Ba3Al2In2 in Immm, No. 71
functional: r2SCAN meta-GGA
calculated VBM–CBM gap: 0.0 eV

Al2SiO5 in Cmcm, No. 63
functional: DFT (PBEsol)
calculated VBM–CBM gap: 5.3 eV
observed: Al2SiO5 (Pnma): band gap = 9.1 eV (single crystal, XPS valence edge plus core-level electron energy loss onset)

ordered Sn0.3Ge0.4Si0.3 in Cm, No. 8
functional: r2SCAN meta-GGA
calculated VBM–CBM gap: 0.0 eV

MgCdGeSiO6 in R3, No. 146, -1.5% biaxial strain in the (0001) plane
functional: PBEsol+D3
calculated VBM–CBM gap: 3.3 eV

Ga2AlAs2Sb in I-4m2, No. 119, +1% biaxial strain in the (001) plane
functional: HSE06 hybrid DFT
calculated VBM–CBM gap: 0.9 eV

In2AlGaSSe3 in P3m1, No. 156
functional: HSE06@PBE
calculated VBM–CBM gap: 1.3 eV

LiGaSSe in I2_12_12_1, No. 24
functional: rSCAN
calculated VBM–CBM gap: 2.8 eV

TaNbO5 in I4mm
functional: HSE06@PBE
calculated VBM–CBM gap: 3.2 eV